Calculated properties

crystal; space group; system; functional; remark; result; expt.
Ta5Mn3; P4/mmm, tetragonal; +0.75% uniaxial strain along [001]; r2SCAN; -; "density of states within about 0.2 eV of the Fermi level 0.313 states/eV per atom; energy relative to the unstrained cell 0.810 meV/atom; uniaxial stress, positive in tension 2.382 GPa"; -
NaSnCl3; Cm, monoclinic; -; PBEsol; without LO-TO splitting; highest zone-center phonon frequency 200 cm⁻¹; -
CuCoP2O7; C2, monoclinic; at 4 GPa; HSE06; -; largest spin moment on one atom 2.734 μB; -
LaGeNbO6; P-31c, trigonal; -; r2SCAN; -; mean electron effective mass 1.21 electron masses; -
Hf2Zr2Al3; P6/mmm, hexagonal; -; r2SCAN; -; formation energy -0.47 eV per atom; -
ZrAu6Al; P4/mmm, tetragonal; -; r2SCAN; -; bulk modulus 147 GPa; -
Bi8Te3; R-3m; at 2 GPa; r2SCAN; -; "lattice constant a 4.457 Å; lattice constant c 65.48 Å; density 9.085 g/cm³; mean distance to the nearest neighbour 3.072 Å; shortest distance from Bi to its first shell of neighbours 3.042 Å; longest distance from Bi to its first shell of neighbours 3.240 Å"; -
CsSrP; P4/nmm, tetragonal; on the lattice of CsCaP; HSE06; -; "mean distance to the nearest neighbour 3.144 Å; mean distance from the Sr site to its 4 nearest neighbours 2.995 Å"; -
CoAl6; R-3m, rhombohedral; no spin; r2SCAN; -; density of states within about 0.4 eV of the Fermi level 0.479 states/eV per atom; -
Ti4Al3; P6/mmm, hexagonal; +1% uniaxial strain along [11-20]; r2SCAN; -; "lattice constant a 5.157 Å; lattice constant c 4.920 Å; density 3.970 g/cm³; mean distance to the nearest neighbour 2.574 Å; shortest distance from Ti to its first shell of neighbours 2.266 Å; longest distance from Ti to its first shell of neighbours 3.203 Å"; -
Mg4SSe2Te; Ama2, orthorhombic; -; r2SCAN; -; formation energy -1.38 eV per atom; -
Ag2GeS3; Cc, monoclinic; +1.5% biaxial strain in the (001) plane; HSE06; -; computed band gap 1.40 eV; unstrained Ag2GeS3 (Cmc21): band gap 2.04 eV (powder, UV-vis diffuse reflectance)